Computed values

crystal  space group  system  functional  remark  result  observed
AlB2-type MnB₂  -  [11̄00]–[0001] shear strain: +2.25%  DFT (PBEsol)  doubtful: the result may have an error that comes from the set-up or the analysis  maximum local spin moment 2.122 μB  unstrained MnB2 (P6/mmm): ordered moment = 2.6 μB (powder, for Mn, neutron diffraction)
Hf2 Mo1 Se6  C2/m, monoclinic  -  r²SCAN+rVV10  -  volume 24.6 Å³ per atom  -
In1 Pt7  Fm3̄m, cubic  -  HISS  -  lowest optical-branch frequency at the BZ center (negative for an imaginary mode) 89.02 1/cm  -
C4 Hf1 Si3  Amm2, orthorhombic  Pm-type ordering  DFT (r2SCAN)  -  median optical transition energy E_med 5.955 eV; total energy with respect to the Amm2-ordered phase 0.000 meV atom⁻¹  -
Br12 Ni1 Ta2  P1̄, triclinic  -  rVV10  -  lowest optical-branch frequency at the BZ center (negative for an imaginary mode) 37.10 1/cm  -
Cd1 Se3 Sn3 Te3 Zn2  P31m, trigonal  -  PET-MAD-S 1.6 (machine-learned potential)  -  ΔE_f -0.47 eV per atom  -
C3 Zn2 Zr5  R3̄m, rhombohedral  -  DFT (PBEsol)  -  volume 15.9 Å³ per atom  -
As4 Ge1 In2 Zn1  I4̄2m, tetragonal  -  DFT (PBEsol)  -  volume 25.3 Å³ per atom  -